Calculated properties

1. rhombohedral intermetallic V2Ta3 (R-3m), on the lattice of V2Mo3: DFT (LDA) DOS within ~0.2 eV of E_F 1.286 states/eV per atom
2. tetragonal TaGe2 (tantalum digermanide) (P4/nmm): HISS calculated bandgap energy 0.00 eV; vs measured: TaGe2 (C40, P6222): band gap = 0 eV (a metal, no gap)
3. trigonal Hf3C2N (P-3m1): DFT (r2SCAN) (remark: doubtful: two programs disagree under PBEsol) formation energy -1.46 eV/atom
4. Ba4Pt (Pm-3m): SG4 atomic volume 48.8 Å³/atom
5. tetragonal intermetallic V3Mo5 (P4/mmm), -1.5% biaxial strain in the (001) plane: DFT (r2SCAN) (remark: without LO-TO splitting) highest-frequency Γ mode without LO–TO splitting 312 cm-1
6. CaO (calcia), +1% biaxial strain in the (110) plane: DFT (PBEsol) atomic volume 13.8 Å³/atom; vs measured: unstrained CaO (Fm-3m): volume = 13.91 Å³/atom (diffraction)
7. tetragonal intermetallic BaAu2ZnGa (I-4m2): DFT (r2SCAN) crystal density 9.625 g/cm³, mean nearest-neighbour (NN) spacing 2.807 Å, lattice parameter along the a axis 4.539 Å, c-axis lattice parameter 11.16 Å, mean bond length between the Ba site and its 16 nearest neighbours 3.563 Å
8. orthorhombic tin arsenide (SnAs3) (Pmm2): BEEF-vdW DOS within ~0.4 eV of E_F 0.394 states/eV per atom
9. orthorhombic Ga3AlPAs3 (Amm2): hybrid DFT (HSE06) atomic volume 22.3 Å³/atom
10. K4PdPtH4 (Cmmm): DFT (r2SCAN) conduction-band effective mass 0.36 m_e
11. tetragonal Al4PSb3 (P-4m2): PET-OMat-S+D3(BJ) (machine-learned potential) atomic volume 26.6 Å³/atom
12. Y2ZnSb4 (P-4m2): DFT (r2SCAN) formation energy -0.79 eV/atom
13. Al4AsSbBi2 (P2/m), at 0.5 GPa: DFT (PBEsol) lattice parameter along the a axis 6.790 Å, cell length b 3.886 Å, c-axis lattice parameter 7.266 Å, crystal density 6.572 g/cm³, mean nearest-neighbour (NN) spacing 2.749 Å, smallest first-neighbour distance of aluminum 2.654 Å
14. monoclinic intermetallic Pd5Cd (P2/m): hybrid DFT (HSE06) DOS within ~0.4 eV of E_F 0.651 states/eV per atom
15. monoclinic SrPbHf2S2O4 (Cm): hybrid DFT (HSE06) (remark: doubtful: it includes the strain energy of another functional's geometry) excess enthalpy over a mechanical mixture of Imm2 SrPbHf2O6 and Imm2 SrPbHf2S6 31.62 meV atom⁻¹
16. W4Rh (I4/m): MS0 calculated bandgap energy 0.00 eV
17. rhombohedral Ti2SbS (R3m): optB86b-vdW atomic volume 17.7 Å³/atom
18. SrCaAu2Al2 (P-3m1), on the lattice of SrCaAu2Ga2: DFT (r2SCAN) ρλ figure of merit for c-axis transport 28.58 10⁻¹⁶ Ω m²
19. InVO4 (Cmcm), +1.5% biaxial strain in the (100) plane: DFT (PBEsol) atomic volume 13.8 Å³/atom; vs measured: unstrained InVO4 (Cmcm): volume = 13.53 Å³/atom (diffraction)
20. tetragonal intermetallic IrPt2Pd (P4/mmm): PBEsol+DMFT highest long-lived on-site d-electron moment in the paramagnetic (PM) phase 0.054 Bohr magnetons, largest instantaneous d-shell moment m_inst 0.753 Bohr magnetons, mass enhancement m*/m 1.019
21. rhombohedral In3AlP3As (R3m), on the lattice of In3AlP3Sb: DFT (r2SCAN) (remark: doubtful) one-third of the trace of the high-frequency dielectric tensor 9.954, long-wavelength index of refraction (isotropic average) 3.155
22. trigonal Pt3VSe2Te6 (P3m1): r2SCAN+rVV10 DOS within ~0.4 eV of E_F 0.497 states/eV per atom, electron spin polarization in an energy window around E_F 21.88 %, maximum local spin moment 1.752 Bohr magnetons
23. triclinic indium aluminum bismuth antimonide (In4AlBi4Sb) (P1): DFT (r2SCAN) average bond length from Bi to its 4 closest atoms 2.890 Å
24. tetragonal cadmium tin telluride (Cd4SnTe5) (I4/mmm): PET-OMat-S (machine-learned potential) bulk elastic modulus 44 GPa
25. trigonal AlGa3P3Sb (P3m1): DFT (PBEsol) C44 33.11 GPa, VRH Poisson's ratio 0.274, Vickers hardness (empirical model) 5.873 GPa, longitudinal sound velocity v_l (polycrystalline) 5.431 km/s, aggregate shear-wave velocity V_S 3.033 km/s, θ_D from the mean sound velocity 358.0 K
26. hexagonal zirconium sulfide (Zr2S) (P6_3/mmc), -1.5% uniaxial strain along [0001]: DFT (PBEsol) atomic volume 19.6 Å³/atom
27. rhombohedral WB2 (tungsten diboride) (R-3m): rSCAN DOS within ~0.2 eV of E_F 0.287 states/eV per atom
28. monoclinic cesium potassium silver antimonide (CsKAgSb) (P2_1/m): DFT (r2SCAN) average bond length from Ag to its 2 closest atoms 2.697 Å
29. tetragonal Cu2MgGeSe4 (I-4): B1WC calculated bandgap energy 1.33 eV
30. trigonal HfTe2 (hafnium(IV) telluride) (P-3m1), at 1 GPa: r2SCAN+rVV10 atomic volume 29.8 Å³/atom
31. rhombohedral lanthanum gold germanide (LaAuGe2) (R-3m): PET-OMat-S (machine-learned potential) C44 31.76 GPa, VRH Poisson's ratio 0.349, longitudinal sound velocity v_l (polycrystalline) 3.578 km/s, aggregate shear-wave velocity V_S 1.725 km/s, θ_D from the mean sound velocity 205.1 K
32. cubic intermetallic MoTi2Al (Fm-3m), on the lattice of MoMn2Al: DFT (PBEsol) DOS within ~0.2 eV of E_F 0.686 states/eV per atom, mean Fermi speed 3.638 10⁵ m/s